Simulation summary

When TiNbVW (F-43m) (at 4.5 GPa) is calculated with MACE-MPA-0 (machine-learned potential) (remark: without LO-TO splitting), the highest phonon wavenumber at q = 0 (without LO–TO splitting) is 260 1/cm.
When BAlAs₂ (Pmm2, No. 25) is calculated with HSE06 (remark: without LO-TO splitting), the highest phonon wavenumber at q = 0 (without LO–TO splitting) is 639 1/cm.
When BaSrPt2Ga2 (P-3m1) is calculated with MACE-MPA-0 (machine-learned potential) (remark: without LO-TO splitting), the highest phonon wavenumber at q = 0 (without LO–TO splitting) is 160 1/cm.
When epsilon-Cu₃Sn (Pmmn, No. 59) (+1.5% shear strain between [010] and [100]) is calculated with MACE-MPA-0 (machine-learned potential) (remark: without LO-TO splitting), the highest phonon wavenumber at q = 0 (without LO–TO splitting) is 195 1/cm.
We ran LDA on In2SeS (P2/m) (remark: doubtful: it relaxed to a cell whose proportions differ from the given one's by over 8%; without LO-TO splitting) and found that its highest phonon wavenumber at q = 0 (without LO–TO splitting) is 305 1/cm.
We ran SevenNet-0 (machine-learned potential) on Ti₄AuGaC₂ (P6̄m2, No. 187) (remark: without LO-TO splitting) and found that its highest phonon wavenumber at q = 0 (without LO–TO splitting) is 530 1/cm.
In experiments on Si3N4 (P63/m), the highest zone-centre phonon is 1047 cm⁻¹ (Raman). We ran r2SCAN on γ-Si3N4 (Fd-3m) (remark: without LO-TO splitting) and found that its highest phonon wavenumber at q = 0 (without LO–TO splitting) is 983 1/cm.
When NaAlO₂ (I4̄2d, No. 122) is calculated with LDA (remark: without LO-TO splitting), the highest phonon wavenumber at q = 0 (without LO–TO splitting) is 814 1/cm.
We ran PET-MAD-S 1.6 (machine-learned potential) on Zr3NbCN3 (Amm2) (remark: without LO-TO splitting) and found that its highest phonon wavenumber at q = 0 (without LO–TO splitting) is 601 1/cm.
We ran r2SCAN on Mo₃Rh₂Pt (P6̄m2, No. 187) (on the lattice of Mo3Rh2Ni) (remark: without LO-TO splitting) and found that its highest phonon wavenumber at q = 0 (without LO–TO splitting) is 237 1/cm.
When ZnC₄H₄SeS₃ (P1, No. 1) is calculated with r2SCAN (remark: without LO-TO splitting), the highest phonon wavenumber at q = 0 (without LO–TO splitting) is 3083 1/cm.
We ran PBEsol on Rb3CuI2 (Immm) (remark: without LO-TO splitting) and found that its highest phonon wavenumber at q = 0 (without LO–TO splitting) is 83 1/cm.